Compound & Symmetry & Theory & Remark & Result & experiment \\
\hline
monoclinic La$_{2}$LuScO$_{6}$ & Pm & MACE-MPA-0 (machine-learned potential) & - & VRH shear modulus G 40.14 GPa; modulus of elasticity (Hill average) 104.1 GPa; highest Gamma-point phonon wavenumber of the calculated cell 569.0 cm^-1; Poisson's ratio ν$_{H}$ in the Hill approximation 0.296; longitudinal wave speed c$_{L}$ in a polycrystal 4.826 km/s; aggregate shear-wave velocity V$_{S}$ 2.596 km/s & - \\
trigonal FeCoNi & P3m1 & EAM (force field) & - & VRH shear modulus G 55.36 GPa; modulus of elasticity (Hill average) 148.5 GPa; C$_{11}$ 273.5 GPa; C$_{12}$ 114.4 GPa; C$_{13}$ 82.26 GPa; C$_{33}$ 297.8 GPa & FeCoNi (alloy, Fm-3m): shear modulus 65 GPa (isotropic average from single-crystal sound velocities); FeCoNi (Fm-3m): Young's modulus 162 GPa (polycrystal) \\
rock salt zirconium mononitride & Fm-3m & PET-OMat-S (machine-learned potential) & - & VRH shear modulus G 129.1 GPa; modulus of elasticity (Hill average) 328.1 GPa; C$_{11}$ 485.1 GPa; C$_{12}$ 115.6 GPa; C$_{44}$ 101.2 GPa; Poisson's ratio ν$_{H}$ in the Hill approximation 0.271 & shear modulus 159 GPa (NaCl type), Young's modulus 510 GPa (fcc), C11 471 GPa (295 K, neutron scattering), C12 88 GPa (295 K, neutron scattering), C44 138 GPa (295 K, neutron scattering), Poisson's ratio 0.25 \\
triclinic ReWMo$_{2}$P$_{4}$As$_{4}$ & P1 & MACE-MPA-0 (machine-learned potential) & - & VRH shear modulus G 85.29 GPa; modulus of elasticity (Hill average) 216.9 GPa; highest Gamma-point phonon wavenumber of the calculated cell 339.9 cm^-1; mixing energy relative to WMoP$_{2}$As$_{2}$ and ReMoP$_{2}$As$_{2}$ in the Cm structure -1.455 meV/atom; Poisson's ratio ν$_{H}$ in the Hill approximation 0.272; longitudinal wave speed c$_{L}$ in a polycrystal 5.592 km/s & - \\
zinc blende ZnTe & - & PET-OMat-S (machine-learned potential) & - & VRH shear modulus G 18.91 GPa; modulus of elasticity (Hill average) 49.17 GPa; C$_{11}$ 56.17 GPa; C$_{12}$ 33.42 GPa; C$_{44}$ 26.59 GPa; Poisson's ratio ν$_{H}$ in the Hill approximation 0.300 & shear modulus 23.5 GPa, Young's modulus 60 GPa (polycrystal, 298 K), C11 72.2 GPa (cubic), C12 40.9 GPa (cubic), C44 31.2 GPa (300 K), Poisson's ratio 0.3 \\
trigonal Na$_{3}$AsP$_{2}$H$_{18}$ & P-3m1 & PET-OMat-S (machine-learned potential) & - & VRH shear modulus G 6.73 GPa; modulus of elasticity (Hill average) 17.81 GPa; highest Gamma-point phonon wavenumber of the calculated cell 1954 cm^-1; mixing energy relative to NaPH$_{6}$ and NaAsH$_{6}$ in the R-3m structure -1.562 meV/atom & - \\
cubic TaFe$_{3}$ & Fm-3m & PET-OMat-S (machine-learned potential) & - & VRH shear modulus G 69.67 GPa; modulus of elasticity (Hill average) 184.7 GPa; highest Gamma-point phonon wavenumber of the calculated cell 234.9 cm^-1; ΔE$_{mix}$ vs. Im-3m Ta and Im-3m Fe -101.7 meV/atom; Poisson's ratio ν$_{H}$ in the Hill approximation 0.326; longitudinal wave speed c$_{L}$ in a polycrystal 4.904 km/s & - \\
rhombohedral CdAl$_{4}$ & R-3m & SevenNet-0 (machine-learned potential) & - & VRH shear modulus G 12.34 GPa; modulus of elasticity (Hill average) 34.72 GPa; C$_{11}$ 97.94 GPa; C$_{12}$ 64.28 GPa; C$_{13}$ 45.37 GPa; C$_{33}$ 69.34 GPa & - \\
trigonal GaAlNP & P3m1 & PBEsol & doubtful & VRH shear modulus G 50.10 GPa; modulus of elasticity (Hill average) 131.7 GPa; C$_{11}$ 178.5 GPa; C$_{12}$ 99.35 GPa; C$_{13}$ 72.19 GPa; C$_{33}$ 222.4 GPa & - \\
rock salt aluminum nitride & - & vdW-DF2 & - & VRH shear modulus G 179.5 GPa; modulus of elasticity (Hill average) 418.9 GPa; C$_{11}$ 325.8 GPa; C$_{12}$ 151.4 GPa; C$_{44}$ 289.9 GPa; Poisson's ratio ν$_{H}$ in the Hill approximation 0.167 & AlN (P63mc): shear modulus 131 GPa, Young's modulus 308 GPa (298 K), Poisson's ratio 0.238 (ceramic) \\
Hf3Zr2N5 & C2/m & PET-OMat-S (machine-learned potential) & - & VRH shear modulus G 134.1 GPa; modulus of elasticity (Hill average) 340.3 GPa; Poisson's ratio ν$_{H}$ in the Hill approximation 0.269 & - \\
trigonal Si$_{3}$Ge$_{2}$Sn & P3m1 & PET-OMAD-S (machine-learned potential) & - & VRH shear modulus G 36.18 GPa; modulus of elasticity (Hill average) 92.15 GPa; C$_{11}$ 121.8 GPa; C$_{12}$ 42.64 GPa; C$_{13}$ 37.26 GPa; C$_{33}$ 132.7 GPa & - \\
rhombohedral ordered Na$_{0.5}$Li$_{0.5}$Ta$_{0.5}$Nb$_{0.5}$O$_{3}$ & R3 & SevenNet-0 (machine-learned potential) & - & VRH shear modulus G 49.98 GPa; modulus of elasticity (Hill average) 128.0 GPa; C$_{11}$ 167.9 GPa; C$_{12}$ 50.62 GPa; C$_{13}$ 62.40 GPa; C$_{33}$ 191.8 GPa & - \\
monoclinic ordered Cd$_{0.8}$Zn$_{0.2}$S & Cm & Stillinger-Weber (force field) & - & VRH shear modulus G 37.01 GPa; modulus of elasticity (Hill average) 92.84 GPa; Poisson's ratio ν$_{H}$ in the Hill approximation 0.254; longitudinal wave speed c$_{L}$ in a polycrystal 4.876 km/s; aggregate shear-wave velocity V$_{S}$ 2.799 km/s; θ$_{D}$ from the mean sound velocity 322.1 K & - \\
Hf3ZrNb4N8 & P-6m2 & PET-MAD-S 1.6 (machine-learned potential) & - & VRH shear modulus G 179.7 GPa; modulus of elasticity (Hill average) 430.6 GPa; C$_{11}$ 485.6 GPa; C$_{12}$ 140.2 GPa; C$_{13}$ 83.76 GPa; C$_{33}$ 553.1 GPa & - \\
orthorhombic CuAuIn$_{2}$ & Cmmm & SevenNet-0 (machine-learned potential) & - & VRH shear modulus G 13.49 GPa; modulus of elasticity (Hill average) 38.08 GPa; highest Gamma-point phonon wavenumber of the calculated cell 193.7 cm^-1; Poisson's ratio ν$_{H}$ in the Hill approximation 0.412; longitudinal wave speed c$_{L}$ in a polycrystal 3.080 km/s; aggregate shear-wave velocity V$_{S}$ 1.194 km/s & - \\
rhombohedral PbSiGe$_{2}$ & R3m & PET-OMat-S (machine-learned potential) & - & VRH shear modulus G 22.83 GPa; modulus of elasticity (Hill average) 58.80 GPa; C$_{11}$ 77.09 GPa; C$_{12}$ 30.10 GPa; C$_{13}$ 28.86 GPa; C$_{33}$ 85.76 GPa & - \\
rhombohedral LaScH$_{4}$ & R-3m & PET-OMat-S (machine-learned potential) & - & VRH shear modulus G 37.30 GPa; modulus of elasticity (Hill average) 94.78 GPa; C$_{11}$ 117.1 GPa; C$_{12}$ 38.00 GPa; C$_{13}$ 40.47 GPa; C$_{33}$ 152.4 GPa & - \\
trigonal Pb$_{6}$S$_{5}$Se & P-3m1 & PET-OMat-S (machine-learned potential) & - & VRH shear modulus G 25.74 GPa; modulus of elasticity (Hill average) 65.51 GPa; C$_{11}$ 80.14 GPa; C$_{12}$ 25.36 GPa; C$_{13}$ 37.98 GPa; C$_{33}$ 68.88 GPa & - \\
cubic ordered CoAl$_{0.25}$Ga$_{0.75}$ & Im-3m & PET-OMat-S (machine-learned potential) & - & VRH shear modulus G 67.72 GPa; modulus of elasticity (Hill average) 179.7 GPa; highest Gamma-point phonon wavenumber of the calculated cell 332.7 cm^-1; mixing energy relative to CoGa and CoAl in the Pm-3m structure -0.210 meV/atom; Poisson's ratio ν$_{H}$ in the Hill approximation 0.327; longitudinal wave speed c$_{L}$ in a polycrystal 5.647 km/s & - \\
zinc-blende GaP & F-43m & GFN1-xTB (tight binding) & - & VRH shear modulus G 38.38 GPa; modulus of elasticity (Hill average) 97.16 GPa; C$_{11}$ 105.3 GPa; C$_{12}$ 51.05 GPa; C$_{44}$ 48.44 GPa; Poisson's ratio ν$_{H}$ in the Hill approximation 0.266 & shear modulus 56.5 GPa, Young's modulus 142.9 GPa (zincblende, isotropic polycrystal average), C11 141.2 GPa (zincblende, single crystal, 300 K, n-type, 1-8e16 cm-3), C12 62 GPa (cubic), C44 70.47 GPa (single crystal, 300 K), Poisson's ratio 0.31 (single crystal) \\
Sc & Fm-3m & MACE-MPA-0 (machine-learned potential) & - & VRH shear modulus G 26.12 GPa; modulus of elasticity (Hill average) 66.56 GPa; C$_{11}$ 65.41 GPa; C$_{12}$ 41.01 GPa; C$_{44}$ 43.22 GPa; Poisson's ratio ν$_{H}$ in the Hill approximation 0.274 & Sc (hcp, α, P63/mmc): Poisson's ratio 0.279 (298 K); Sc (α, P63/mmc): Young's modulus 74.4 GPa (300 K); Sc (α, hcp, P63/mmc): shear modulus 29.4 GPa (300 K) \\
monoclinic PdIr$_{3}$Co$_{6}$ & Pm & SevenNet-0 (machine-learned potential) & - & VRH shear modulus G 68.32 GPa; modulus of elasticity (Hill average) 185.6 GPa; highest Gamma-point phonon wavenumber of the calculated cell 273.4 cm^-1; mixing energy relative to Ir$_{2}$Co$_{3}$ and Pd$_{2}$Co$_{3}$ in the R-3m structure 13.40 meV/atom & - \\
monoclinic Ag$_{3}$Cr$_{3}$Se$_{2}$STe$_{3}$ & Cm & PET-OMat-S (machine-learned potential) & - & VRH shear modulus G 20.82 GPa; modulus of elasticity (Hill average) 55.41 GPa; highest Gamma-point phonon wavenumber of the calculated cell 254.2 cm^-1; mixing energy relative to AgCrSeTe and AgCrSTe in the R3m structure -2.192 meV/atom & - \\
orthorhombic ZrSnSiGeO$_{8}$ & Pmmm & rigid-ion Morse (force field) & - & VRH shear modulus G 115.9 GPa; modulus of elasticity (Hill average) 303.1 GPa; highest Gamma-point phonon wavenumber of the calculated cell 1008 cm^-1; Poisson's ratio ν$_{H}$ in the Hill approximation 0.308; longitudinal wave speed c$_{L}$ in a polycrystal 8.567 km/s; aggregate shear-wave velocity V$_{S}$ 4.515 km/s & - \\
monoclinic Mn$_{4}$CoIr$_{3}$Si$_{4}$ & Pm & PET-OMat-S (machine-learned potential) & - & VRH shear modulus G 76.20 GPa; modulus of elasticity (Hill average) 196.6 GPa; highest Gamma-point phonon wavenumber of the calculated cell 449.5 cm^-1; mixing energy relative to MnCoSi and MnIrSi in the Pnma structure 9.477 meV/atom; Poisson's ratio ν$_{H}$ in the Hill approximation 0.290; longitudinal wave speed c$_{L}$ in a polycrystal 5.095 km/s & - \\
rhombohedral Zn$_{2}$NCl & R3m & PBE+D3(BJ) & - & VRH shear modulus G 17.56 GPa; modulus of elasticity (Hill average) 47.06 GPa; C$_{11}$ 138.9 GPa; C$_{12}$ 65.28 GPa; C$_{13}$ 14.06 GPa; C$_{33}$ 52.09 GPa & - \\
monoclinic ordered Ba$_{0.75}$Sr$_{0.25}$ZrO$_{3}$ & Pm & SevenNet-l3i5 (machine-learned potential) & - & VRH shear modulus G 77.70 GPa; modulus of elasticity (Hill average) 197.2 GPa; highest Gamma-point phonon wavenumber of the calculated cell 776.5 cm^-1; mixing energy relative to SrZrO$_{3}$ and BaZrO$_{3}$ in the Pnma structure 9.027 meV/atom; Poisson's ratio ν$_{H}$ in the Hill approximation 0.269; longitudinal wave speed c$_{L}$ in a polycrystal 6.514 km/s & - \\
monoclinic In$_{6}$P$_{4}$SbAs & Cm & PET-MAD-S 1.6+D3(BJ) (machine-learned potential) & - & VRH shear modulus G 26.89 GPa; modulus of elasticity (Hill average) 70.33 GPa; highest Gamma-point phonon wavenumber of the calculated cell 328.7 cm^-1; mixing energy relative to In$_{3}$P$_{2}$As and In$_{3}$P$_{2}$Sb in the Imm2 structure 4.044 meV/atom; Poisson's ratio ν$_{H}$ in the Hill approximation 0.307; empirically predicted hardness H$_{V}$ 4.061 GPa & - \\
orthorhombic ordered GaP$_{0.5}$Sb$_{0.5}$ & Pmc2$_{1}$ & r²SCAN & - & VRH shear modulus G 43.48 GPa; modulus of elasticity (Hill average) 107.3 GPa; Poisson's ratio ν$_{H}$ in the Hill approximation 0.234; empirically predicted hardness H$_{V}$ 6.565 GPa; longitudinal wave speed c$_{L}$ in a polycrystal 5.001 km/s; aggregate shear-wave velocity V$_{S}$ 2.947 km/s & - \\
rhombohedral ordered In$_{0.6}$Ga$_{0.4}$P$_{0.4}$As$_{0.6}$ & R3m & PBEsol & - & VRH shear modulus G 28.59 GPa; modulus of elasticity (Hill average) 74.37 GPa; C$_{11}$ 107.3 GPa; C$_{12}$ 40.71 GPa; C$_{13}$ 34.55 GPa & - \\
monoclinic ZrAsPS$_{6}$ & Pm & PBE & - & VRH shear modulus G 9.23 GPa; modulus of elasticity (Hill average) 23.43 GPa; highest Gamma-point phonon wavenumber of the calculated cell 612.9 cm^-1; mixing energy relative to ZrP$_{2}$S$_{6}$ and ZrAs$_{2}$S$_{6}$ in the P42/m structure 1.329 meV/atom; Poisson's ratio ν$_{H}$ in the Hill approximation 0.269; longitudinal wave speed c$_{L}$ in a polycrystal 3.327 km/s & - \\